r2SCAN run on AlB2-type NbB2 (P6/mmm), -1% uniaxial strain along [11-20] (remark: without LO-TO splitting) finished: highest phonon wavenumber at q = 0 (without LO–TO splitting) = 823 cm^-1
PBEsol run on B2 cobalt monoaluminide (Pm-3m, cubic) (remark: without LO-TO splitting) finished: highest phonon wavenumber at q = 0 (without LO–TO splitting) = 340 cm^-1
PBEsol run on lead titanium oxide (P4mm, tetragonal), under biaxial strain of +2% in the (001) plane (remark: without LO-TO splitting) finished: highest phonon wavenumber at q = 0 (without LO–TO splitting) = 602 cm^-1; vs measured: unstrained PbTiO3 (tetragonal, P4mm): highest zone-centre phonon 794 cm⁻¹ (single crystal, A1(LO3) mode, Raman)
PBEsol run on zircon-type LuVO4 (I41/amd) (remark: without LO-TO splitting) finished: highest phonon wavenumber at q = 0 (without LO–TO splitting) = 906 cm^-1; vs measured: highest zone-centre phonon 901 cm⁻¹ (Raman)
PBE run on tetragonal yttrium dicarbide (remark: without LO-TO splitting) finished: highest phonon wavenumber at q = 0 (without LO–TO splitting) = 1638 cm^-1
r2SCAN run on HgSrO2 (R-3m, rhombohedral) (remark: without LO-TO splitting) finished: highest phonon wavenumber at q = 0 (without LO–TO splitting) = 655 cm^-1
PBEsol+D3 run on LiHgAs (F-43m) (remark: without LO-TO splitting) finished: highest phonon wavenumber at q = 0 (without LO–TO splitting) = 268 cm^-1
PET-OMat-S (machine-learned potential) run on AlLiGe (I4_1md, tetragonal) (remark: without LO-TO splitting) finished: highest phonon wavenumber at q = 0 (without LO–TO splitting) = 380 cm^-1
PBEsol run on NiTiSi (F-43m, cubic), external pressure of 15 GPa (remark: without LO-TO splitting) finished: highest phonon wavenumber at q = 0 (without LO–TO splitting) = 389 cm^-1
PBE+D3(BJ) run on CdCl2 (R-3m), +2.4% biaxial strain in the (0001) plane (remark: without LO-TO splitting) finished: highest phonon wavenumber at q = 0 (without LO–TO splitting) = 219 cm^-1
PET-OMAD-S (machine-learned potential) run on γ-MoC (P-6m2), at 10 GPa (remark: without LO-TO splitting) finished: highest phonon wavenumber at q = 0 (without LO–TO splitting) = 619 cm^-1
PBEsol run on KO3Br (R3m, rhombohedral), under biaxial strain of +1.2% in the (0001) plane (remark: without LO-TO splitting) finished: highest phonon wavenumber at q = 0 (without LO–TO splitting) = 769 cm^-1